First-principles data

We ran GGA-PBE on rocksalt NaBr (Fm3̄m, No. 225) and found that its VRH Poisson's ratio is 0.258, its polycrystalline P-wave velocity is 3.340 km s⁻¹, its v_t (polycrystal) is 1.907 km s⁻¹ and its Debye temperature (elastic) is 209.3 K. Measurements on it find a Poisson's ratio of 0.26, a longitudinal speed of sound of 3.357 km/s (rock salt, 298 K, Hill average of single-crystal elastic constants, ultrasonic pulse), a transverse speed of sound of 1.912 km/s (NaCl structure, polycrystal, derived from elastic constants and density, VRH average) and a Debye temperature of 225 K (measured at about half the Debye temperature). When rock-salt NaCl (Fm-3m) (at 2 GPa) is calculated with GGA-PBEsol, the VRH Poisson's ratio is 0.281, the polycrystalline P-wave velocity is 5.049 km s⁻¹, the v_t (polycrystal) is 2.788 km s⁻¹ and the Debye temperature (elastic) is 337.9 K. Experimentally, NaCl (Fm-3m) at ambient pressure has a Poisson's ratio of 0.25 (298 K), a longitudinal speed of sound of 4.536 km/s (295 K, Voigt-Reuss-Hill average of measured elastic constants), a transverse speed of sound of 2.61 km/s (300 K, isotropic average from single-crystal constants) and a Debye temperature of 321 K (from elastic constants). When rock-salt LiCl (Fm-3m) is calculated with GGA-PBEsol, the VRH Poisson's ratio is 0.224, the polycrystalline P-wave velocity is 5.562 km s⁻¹, the v_t (polycrystal) is 3.316 km s⁻¹ and the Debye temperature (elastic) is 431.8 K. When LiCl (Fm-3m) is measured, the Poisson's ratio is 0.245 (298 K), the longitudinal speed of sound is 5.26 km/s (NaCl structure, polycrystal, derived from elastic constants and density, VRH average), the transverse speed of sound is 3.108 km/s (rock salt, 300 K, Hill average of measured single-crystal constants, ultrasonic pulse) and the Debye temperature is 422 K. When cubic BaF₂ (at 8 GPa) is calculated with GGA-PBEsol, the VRH Poisson's ratio is 0.380, the polycrystalline P-wave velocity is 4.888 km s⁻¹, the v_t (polycrystal) is 2.152 km s⁻¹ and the Debye temperature (elastic) is 279.4 K. As measured, BaF2 (cubic, Fm-3m) at ambient pressure has a Poisson's ratio of 0.31 (polycrystal, 293 K) and a Debye temperature of 283 K. As measured, BaF2 (fluorite, Fm-3m) at ambient pressure has a longitudinal speed of sound of 4.342 km/s (298 K, Hill average, pulse superposition) and a transverse speed of sound of 2.28 km/s (polycrystal). We ran GGA-PBEsol on AlAu₂Hf (Fm3̄m, No. 225) and found that its VRH Poisson's ratio is 0.424, its polycrystalline P-wave velocity is 3.686 km s⁻¹, its v_t (polycrystal) is 1.336 km s⁻¹ and its Debye temperature (elastic) is 174.2 K. We ran GGA-PBEsol on B2 RuZr (Pm3̄m, No. 221) and found that its VRH Poisson's ratio is 0.315, its polycrystalline P-wave velocity is 5.737 km s⁻¹, its v_t (polycrystal) is 2.982 km s⁻¹ and its Debye temperature (elastic) is 387.6 K. When antiperovskite InTi₃C (Pm3̄m, No. 221) is calculated with GGA-PBEsol, the VRH Poisson's ratio is 0.240, the polycrystalline P-wave velocity is 6.943 km s⁻¹, the v_t (polycrystal) is 4.059 km s⁻¹ and the Debye temperature (elastic) is 545.7 K. When zinc-blende BP (F-43m) is calculated with GGA-PBE, the VRH Poisson's ratio is 0.124, the empirical Vickers hardness estimate is 24.49 GPa, the polycrystalline P-wave velocity is 11.31 km s⁻¹, the v_t (polycrystal) is 7.411 km s⁻¹ and the Debye temperature (elastic) is 1063 K. As measured, it has a Poisson's ratio of 0.19, a Vickers hardness of 3500 kgf/mm² (microhardness) and a Debye temperature of 982 K.